Co-Pt-Ni compound Co3PtNi3 [P63/m], (10-10)-oriented surface, 11.5 Å thick film by GGA-PBEsol → surface formation energy 2.68 J m-2
TiV3C2P2 [P3m1], S substituting for P (next to 3 Ti and 3 V), 1 in 8 by r²SCAN → lattice parameter a 3.101 Å, unit cell dimension c 10.93 Å, average distance from the impurity site to the 6 nearest atoms 2.466 Å, volume change per atom 0.074 %
titanium vanadium germanide TiVGe [P4/nmm], (101)-oriented surface, 9.5 Å thick film by DFT-LDA (remark: doubtful: it includes the strain energy of another functional's geometry) → surface formation energy 2.92 J m-2
Mg2YBiO6 [R3], neutral Y vacancy, 40-atom cell by r2SCAN+D3(BJ)-ATM → total spin magnetic moment of the cell 3 Bohr magnetons, largest local spin magnetic moment μ_spin 0.727 Bohr magnetons
magnesium yttrium rhodium antimonide MgYRh4Sb2 [R-3m] by DFT-LDA (remark: doubtful: it includes the strain energy of another functional's geometry) → formation energy per atom -0.57 eV atom⁻¹
OSrTeZn(100) surface [Cmc21], 10.6 Å thick film by HSE → calculated band gap 2.93 eV
L21 Co2GaTa(110) surface, 6.2 Å thick film by WC → magnetic moment 0.00 μB/atom
nickel platinum silicide Ni8PtSi3 [P-1], intermediate pair by r²SCAN → average DOS within approximately ±0.4 eV of the Fermi level 0.679 states/eV per atom
MgNbOsGa [F-43m] by MACE-MPA-0 (machine-learned potential) → bulk modulus 202 GPa
Fe-Zn-Ga compound Fe4ZnGa [C2/m], (010)-oriented surface, 8.1 Å thick film by r²SCAN → calculated band gap 0.00 eV
Mg2CuAs2O8 [P-1], (001) surface, 12.4 Å film by SevenNet-l3i5 (machine-learned potential) → surface formation energy 0.36 J m-2
TiNiGe [P4/nmm], neutral Ti-on-Ni antisite, 24-atom cell by r2SCAN-L → average DOS within approximately ±0.4 eV of the Fermi level 0.646 states/eV per atom
In2SbSe [P4/mmm] by DFT-LDA → average DOS within approximately ±0.2 eV of the Fermi level 0.341 states/eV per atom, average Fermi velocity 9.400 10⁵ m/s
iron germanide Fe3Ge2 [R-3m], (10-11)-oriented surface, 12.5 Å thick film by r²SCAN → average DOS within approximately ±0.2 eV of the Fermi level 0.520 states/eV per atom, spin polarization near E_F -15.71 %, largest local spin magnetic moment μ_spin 2.886 Bohr magnetons
aluminum antimonide(110) surface [P42/mnm], 13.3 Å thick film by r2SCAN+D3(BJ) → electron affinity 4.23 eV [measured: AlSb (F-43m): electron affinity = 3.6 eV ((110) face, photoelectric threshold minus the band gap)]
calcium magnesium fluoride Ca3MgF8 [Pm-3m] by HSE → CBM effective mass 0.58 m0
NbRu2NiAl2 [Amm2], (010) surface, 4.2 Å film by GGA-PBEsol → WF 4.67 eV
iridium gold telluride Ir2AuTe4 [Fd-3m], neutral Te-site vacancy (VTe), 56-atom supercell, elemental reference states by optB86b-vdW (remark: doubtful: it includes the strain energy of another functional's geometry) → formation enthalpy 2.93 eV
Ti3Ru8Al5 [I4mm] by r²SCAN → lattice parameter a 4.264 Å, unit cell dimension c 24.10 Å
tungsten molybdenum selenide WMo2Se6, neutral Se on the Mo site (SeMo) (site 1 of 2) in a sheet, periodic cell with 27 atoms by HSE → E_vac − E_VBM 5.06 eV
V-Mo-Fe compound V6MoFe [P4/mmm], neutral vanadium-site vacancy (v_V) (site 1 of 3), periodic cell with 32 atoms by r²SCAN → average outward relaxation of the first-neighbor shell around the defect -0.069 Å, largest displacement of a host atom 0.072 Å
ordered Mg0.5Cd0.25Zn0.25O [Cm] by MACE-MPA-0 (machine-learned potential) → formation energy per atom -2.04 eV atom⁻¹
Nb-Ru-Cu compound NbRuCu [I4mm], Ti-on-Nb substitution (TiNb), 1/9 substitution by PET-MAD-S 1.6 (machine-learned potential) → energy of substitution -0.55 eV
La2PtSi2 [C2/m], neutral Si vacancy (9-fold site), 30-atom cell by GGA-PBEsol → average DOS within approximately ±0.4 eV of the Fermi level 0.712 states/eV per atom